Computed values

In₈S₆SeTe (space group Cm, #8); HSE06@PBE; computed largest energy gap near the Fermi level 1.797 eV; computed highest occupied to lowest unoccupied eigenvalue gap 1.797 eV
1T-HfS2 (space group P-3m1); HSE06@PBE; computed largest energy gap near the Fermi level 1.957 eV; computed highest occupied to lowest unoccupied eigenvalue gap 1.957 eV [expt.: band gap = 2.0 eV (1T layered)]
Sr$_2$TiSnO$_6$ (strontium titanium tin oxide) (space group I4/m, No. 87); DFT (PBE); computed largest energy gap near the Fermi level 2.822 eV; computed highest occupied to lowest unoccupied eigenvalue gap 2.822 eV
cinnabar mercury telluride (space group P3$_1$21, No. 152), Sb-on-Hg substitution, sublattice concentration 1/12; PBE+D3(BJ); computed largest energy gap near the Fermi level 0.203 eV; computed highest occupied to lowest unoccupied eigenvalue gap 0.000 eV [expt.: undoped HgTe (phase not stated): band gap = 0.0 eV (zero-gap material)]
cubic strontium chloride, neutral Sr monovacancy, 24-atom simulation cell; PBE+D3(BJ) (remark: doubtful: the moment doesn't fit the electron count, so bands are partly filled on this k-mesh); computed largest energy gap near the Fermi level 5.246 eV; computed highest occupied to lowest unoccupied eigenvalue gap 0.000 eV [expt.: undoped SrCl2 (Fm-3m): band gap = 7.5 eV]
hafnium titanate (space group Pmc2$_1$, No. 26), neutral Hf monovacancy, 24-atom simulation cell; DFT-LDA (remark: doubtful: the run may have ended in a false, metastable or unconverged electronic or spin state); computed largest energy gap near the Fermi level 2.790 eV; computed highest occupied to lowest unoccupied eigenvalue gap 0.000 eV [expt.: HfTiO4 (orthorhombic, Pbcn): optical gap = 3.42 eV (film, annealed, indirect allowed transition, XPS Hf:Ti 0.38:0.62, optical absorption)]
TiSiC$_2$ (space group P3m1, No. 156), +2% biaxial strain in the (0001) plane, indexed on the ordered cell; HSE06 hybrid DFT; computed largest energy gap near the Fermi level 2.057 eV; computed highest occupied to lowest unoccupied eigenvalue gap 2.057 eV
Li$_6$SbBi (space group R-3m, No. 166), neutral Bi-on-Sb antisite, -0.5% equibiaxial strain in (0001) ∥ cubic {111}, supercell size: 32 atoms; B3LYP; computed largest energy gap near the Fermi level 1.499 eV; computed highest occupied to lowest unoccupied eigenvalue gap 1.499 eV
gallium phosphide (space group R-3m, No. 166), neutral interstitial O atom, 28-atom simulation cell; DFT-LDA; computed largest energy gap near the Fermi level 0.937 eV; computed highest occupied to lowest unoccupied eigenvalue gap 0.937 eV [expt.: undoped GaP (phase not stated): band gap = 2.26 eV (near room temperature)]
Pb3ZrTi2O9 (space group Pm); DFT-LDA; computed largest energy gap near the Fermi level 2.033 eV; computed highest occupied to lowest unoccupied eigenvalue gap 2.033 eV
Al4Sb3As (space group P-43m); LAK; computed largest energy gap near the Fermi level 1.337 eV; computed highest occupied to lowest unoccupied eigenvalue gap 1.337 eV
magnesium oxide, Sb-on-Mg substitution, sublattice concentration 1/16; WC; computed largest energy gap near the Fermi level 3.055 eV; computed highest occupied to lowest unoccupied eigenvalue gap 0.000 eV [expt.: undoped MgO (Fm-3m): band gap = 7.8 eV (direct)]
wurtzite silver iodide, Zn-on-Ag substitution, x_Zn = 5.56%; DFT (PBEsol) (remark: doubtful: the moment doesn't fit the electron count, so bands are partly filled on this k-mesh); computed largest energy gap near the Fermi level 1.032 eV; computed highest occupied to lowest unoccupied eigenvalue gap 0.000 eV [expt.: undoped AgI (P63mc): band gap = 2.8 eV]
Li2MnN2 (space group P-3m1); r2SCAN meta-GGA; computed largest energy gap near the Fermi level 1.190 eV; computed highest occupied to lowest unoccupied eigenvalue gap 1.190 eV
ScInAlN$_3$ (scandium indium aluminum nitride) (space group Cc, No. 9), Zn-on-Al substitution, sublattice concentration 1/6; HSE03; computed largest energy gap near the Fermi level 2.292 eV; computed highest occupied to lowest unoccupied eigenvalue gap 0.575 eV; net spin magnetization integrated over the cell 1 μ_B; largest on-site spin moment 0.394 μ_B
GeSi$_3$ (space group Cmcm, No. 63), P-on-Si substitution (next to 1 Ge and 3 Si), sublattice concentration 1/24; GFN1-xTB (tight binding); computed largest energy gap near the Fermi level 0.224 eV; computed highest occupied to lowest unoccupied eigenvalue gap 0.000 eV
Si$_2$SnGe (space group Pmm2, No. 25); HSE06 hybrid DFT; computed largest energy gap near the Fermi level 0.806 eV; computed highest occupied to lowest unoccupied eigenvalue gap 0.806 eV
TiZrS3Se (space group P3m1); HSE06 hybrid DFT; computed largest energy gap near the Fermi level 0.451 eV; computed highest occupied to lowest unoccupied eigenvalue gap 0.451 eV
lithium indium oxide (space group P4/nmm, No. 129), +1.5% biaxial strain in the (001) plane, indexed on the ordered cell; r2SCAN meta-GGA; computed largest energy gap near the Fermi level 1.697 eV; computed highest occupied to lowest unoccupied eigenvalue gap 1.697 eV [expt.: LiInO2 (I41/amd): optical gap = 4.0 eV (from a Tauc plot, at an unstated temperature, by diffuse reflectance, on a powder)]
rock-salt ZnO (space group Fm-3m); HSE06@PBE (remark: doubtful: the step to a band edge, which was taken from another method's bands, may not hold here); computed largest energy gap near the Fermi level 2.386 eV; computed highest occupied to lowest unoccupied eigenvalue gap 2.386 eV [expt.: ZnO (phase not stated): band gap = 3.2 eV (probably optical gap)]
low cristobalite (silica), Ga-on-Si substitution, sublattice concentration 1/8; DFT (PBE); computed largest energy gap near the Fermi level 5.117 eV; computed highest occupied to lowest unoccupied eigenvalue gap 0.000 eV [expt.: undoped SiO2 (hexagonal, P3121): band gap = 8.9 eV (direct)]
InGaAlN$_3$ (indium gallium aluminum nitride) (space group P3m1, No. 156), Hg-on-Al substitution (site 1 of 2), sublattice concentration 1/6; vdW-DF-cx; computed largest energy gap near the Fermi level 0.974 eV; computed highest occupied to lowest unoccupied eigenvalue gap 0.000 eV
GaAl$_5$As$_6$ (gallium aluminum arsenide) (space group P3m1, No. 156); HSE03; computed largest energy gap near the Fermi level 1.819 eV; computed highest occupied to lowest unoccupied eigenvalue gap 1.819 eV
PtSe2, neutral Pt vacancy in a sheet, 36-atom cell; DFT (PBEsol); computed largest energy gap near the Fermi level 0.453 eV; computed highest occupied to lowest unoccupied eigenvalue gap 0.453 eV
wurtzite AlN (space group P63mc); HSE06 hybrid DFT; computed largest energy gap near the Fermi level 5.554 eV; computed highest occupied to lowest unoccupied eigenvalue gap 5.554 eV [expt.: band gap = 6.2 eV (wurtzite, 300 K, direct)]
Al$_3$As$_2$P (space group P3m1, No. 156), Ge-on-Al substitution (next to 3 As and 1 P), sublattice concentration 1/12; DFT (PBE); computed largest energy gap near the Fermi level 0.722 eV; computed highest occupied to lowest unoccupied eigenvalue gap 0.000 eV
Mg$_3$Al$_2$O$_6$ (magnesium aluminum oxide) (space group R3m, No. 160), neutral Mg monovacancy (site 2 of 3), 44-atom simulation cell; r2SCAN meta-GGA; computed largest energy gap near the Fermi level 3.362 eV; computed highest occupied to lowest unoccupied eigenvalue gap 0.433 eV
Ge$_3$Si$_3$N$_8$ (space group Pm, No. 6); HSE06 hybrid DFT; computed largest energy gap near the Fermi level 4.950 eV; computed highest occupied to lowest unoccupied eigenvalue gap 4.950 eV
Na$_5$MnO$_4$ (sodium manganese oxide) (space group Pmn2$_1$, No. 31); HSE03 (remark: doubtful); computed largest energy gap near the Fermi level 2.510 eV
yttrium oxide (space group R-3c, No. 167), Hg-on-Y substitution, sublattice concentration 1/12; HSE06 hybrid DFT; computed largest energy gap near the Fermi level 3.433 eV; computed highest occupied to lowest unoccupied eigenvalue gap 0.434 eV; net spin magnetization integrated over the cell 1 μ_B; largest on-site spin moment 0.137 μ_B [expt.: undoped Y2O3 (Ia-3): band gap = 5.7 eV]
molybdenum disulfide, Sb-on-S substitution in a sheet, x_Sb = 4.17%; HSE03 (remark: doubtful: the k-mesh, or the interpolation on it, may be too coarse); computed largest energy gap near the Fermi level 1.505 eV; computed highest occupied to lowest unoccupied eigenvalue gap 0.235 eV
Rb$_2$O$_6$IBr (space group R3m, No. 160); HSE06@PBE; computed largest energy gap near the Fermi level 4.639 eV; computed highest occupied to lowest unoccupied eigenvalue gap 4.639 eV